Sb2O3 (space group Pccn)
functional: r2SCAN+rVV10
bulk modulus: 33 GPa
experiment: bulk modulus = 40 GPa (orthorhombic beta (valentinite), powder, 300 K, synchrotron XRD in diamond anvil cell)

orthorhombic CaMnSb2 (space group Pnma)
functional: r2SCAN meta-GGA
atomic volume: 26.2 Å^3/atom

tetragonal AgBiOI2 (space group P4/nmm)
functional: HSE06 hybrid DFT
calculated bandgap energy: 1.30 eV

hexagonal YCu2Be3 (space group P6/mmm)
functional: r2SCAN meta-GGA
volumetric mass density: 5.24 g cm⁻³
formation energy with respect to competing phases: 34 meV atom⁻¹
atomization energy per atom: 4.06 eV per atom
Fermi-level density of states: 0.49 per eV per atom

ZrW3C4 (space group P63/mmc)
functional: DFT (PBE)
atomic volume: 11.0 Å^3/atom

tetragonal KHI2 (space group I4/mcm)
functional: r2SCAN+rVV10
bulk modulus: 13 GPa

Sr3Hf2O7 (space group Cmc21)
functional: HSE06 hybrid DFT
calculated bandgap energy: 5.84 eV

M-type LuTaO4 (space group C2/c), gap: HSE06, wavelength: 589, thickness: 500
functional: an independent-particle absorption spectrum (r2SCAN, shifted to HSE06's gap)
calculated absorption onset offset E_onset − E_g: 0.27 eV
polarization-dependent absorption edge shift: 0.15 eV
α(589 nm): 0.00 per μm
theoretical maximum solar cell efficiency for a film 500 nm thick: 0.0 %
refractive index at a wavelength of 589 nm: 2.10
birefringence at 589 nm: 0.104

Mg4Nb2O9 (space group P-3c1)
functional: DD-r2SCANH with spin-orbit coupling
calculated bandgap energy: 6.46 eV

RbMgI3 (space group Pnma)
functional: r2SCAN+rVV10
net magnetization: 0.00 μ_B/atom

K5AuAs2 (space group P63/mmc)
functional: r2SCAN meta-GGA
atomic volume: 34.2 Å^3/atom
experiment: volume = 34.15 Å³/atom (diffraction)

Rb2Sn2O3 (space group R-3m), start: r²SCAN
functional: GW (G₀W₀@r2SCAN)
calculated bandgap energy: 2.41 eV